Computed values

We ran HSE06 hybrid DFT on ordered LiBa₀.₅Sr₀.₅Bi (#12) and found that its theoretical Eg is 1.0 eV.
When PbZn₃SSe₃ (#25) is calculated with HSE06 hybrid DFT, the theoretical Eg is 1.4 eV.
We ran DFT (PBEsol) on Co₄PtNi₄(110) surface (#139) (5.3 Å film) and found that its theoretical Eg is 0.0 eV.
We ran LAK on Hg₃STe₂(100) surface (#119) (6.7 Å film) and found that its theoretical Eg is 0.7 eV.
When aluminum tetraoxycarbide (#36) is calculated with HSE06@PBE, the theoretical Eg is 5.1 eV.
We ran HSE12s on MgGaAs (#5) and found that its theoretical Eg is 0.5 eV.
When platinum diselenide (#12) is calculated with HSE06+D3, the theoretical Eg is 0.4 eV. When PtSe2 (1T, P-3m1) is measured, the band gap is 0.62 eV (film, bilayer, scanning tunneling spectroscopy).
We ran WC on ordered In₀.₂₅Al₀.₂₅Ga₀.₅P₀.₇₅Sb₀.₂₅ (#6) and found that its theoretical Eg is 0.0 eV.
When a 2D form of TiMoSe₄ (#12) (2 layers) is calculated with rev-vdW-DF2, the theoretical Eg is 0.0 eV.
When ordered Ta₀.₅Nb₁.₅C(100) surface (#31) (4.6 Å film) is calculated with DFT (PBEsol), the theoretical Eg is 0.0 eV.
We ran DFT-LDA on ordered MoSe₁.₅Te₀.₅ (#2) and found that its theoretical Eg is 0.0 eV. Experiment gives MoSe1.5Te0.5 (alloy, P63/mmc) an optical gap of 1.42 eV (1 layer, photoluminescence peak).
We ran vdW-DF3-opt1 on ScHfRuCo (#216) and found that its theoretical Eg is 0.0 eV.
When CaTaN₂ (#166) is calculated with HSE06 hybrid DFT, the theoretical Eg is 0.0 eV.
When TaCo₃(100) surface (#139) (3.6 Å film) is calculated with HISS, the theoretical Eg is 0.0 eV.
When Cs2CaClI3 (Immm) is calculated with HSEsol, the theoretical Eg is 4.9 eV.
When ordered PbSe₀.₆Te₀.₄ (#71) is calculated with DFT (PBEsol), the theoretical Eg is 0.2 eV.